Q: What does PBE give for In6P5As (space group #21) (-2.4% (001) biaxial strain) (remark: without LO-TO splitting)?
A: The top zone-centre optical mode is 325 cm^-1.

Q: What does PBE give for YHF (space group #216) (P = 8 GPa) (remark: without LO-TO splitting)?
A: The top zone-centre optical mode is 1020 cm^-1.

Task: estimate the PBEsol result for tetragonal lithium indium oxide (P = 5 GPa) (remark: without LO-TO splitting).
Answer: top zone-centre optical mode 561 cm^-1

Q: What does PBE+D3(BJ) give for 1T-titanium diselenide ((0001) plane strained biaxially by +3%, remaining dimensions unchanged) (remark: without LO-TO splitting)?
A: The top zone-centre optical mode is 288 cm^-1.

Task: estimate the PET-OMat-S+D3(BJ) (machine-learned potential) result for ordered H2Mg0.5Zn0.5O2 (space group #12) (uniaxial [010] strain of +1.5%) (remark: without LO-TO splitting).
Answer: top zone-centre optical mode 3742 cm^-1

Task: estimate the r²SCAN+rVV10 result for h-boron nitride (-0.75% (0001) biaxial strain) (remark: without LO-TO splitting).
Answer: top zone-centre optical mode 1410 cm^-1
As measured, unstrained BN (hexagonal, AA' stacking, P63/mmc) has a highest zone-centre phonon of 1366 cm⁻¹ (Raman spectroscopy).

Task: estimate the GFN1-xTB (tight binding) result for ordered W0.5Mo0.5S2 (space group #187) (uniaxial [0001] strain of +0.5%) (remark: doubtful: it relaxed to a cell whose proportions differ from the given one's by over 8%; without LO-TO splitting).
Answer: top zone-centre optical mode 445 cm^-1

Task: estimate the r²SCAN result for Mg3Sb2 (space group P-3m1) (remark: without LO-TO splitting).
Answer: top zone-centre optical mode 250 cm^-1

Task: estimate the SevenNet-l3i5 (machine-learned potential) result for Ru4GeC3 (space group R3m) (remark: without LO-TO splitting).
Answer: top zone-centre optical mode 654 cm^-1

Q: What does PBEsol give for K2PdCl4 (space group P4/mmm) (remark: without LO-TO splitting)?
A: The top zone-centre optical mode is 336 cm^-1.
As measured, it has a highest zone-centre phonon of 332 cm⁻¹ (powder, far-infrared spectrum).

Q: What does PET-MAD-S 1.6 (machine-learned potential) give for AgSrN (space group #131) (remark: without LO-TO splitting)?
A: The top zone-centre optical mode is 649 cm^-1.

Q: What does MACE-MPA-0 (machine-learned potential) give for Ti3Ta2Ru4Cu (space group #99) (remark: without LO-TO splitting)?
A: The top zone-centre optical mode is 315 cm^-1.

Task: estimate the LDA result for Pb2HfSnO6 (space group #12) (remark: without LO-TO splitting).
Answer: top zone-centre optical mode 780 cm^-1

Task: estimate the Tersoff (force field) result for ordered Ge0.75Si0.25 (space group #12) (+3% axial strain along [001] at fixed cross-section) (remark: without LO-TO splitting).
Answer: top zone-centre optical mode 476 cm^-1

Q: What does MACE-MPA-0 (machine-learned potential) give for ordered Ge0.5Sn0.5Se0.25Te0.75 (space group #123) (remark: without LO-TO splitting)?
A: The top zone-centre optical mode is 131 cm^-1.

Q: What does PBE give for LaSbO3 (space group #11) (remark: without LO-TO splitting)?
A: The top zone-centre optical mode is 636 cm^-1.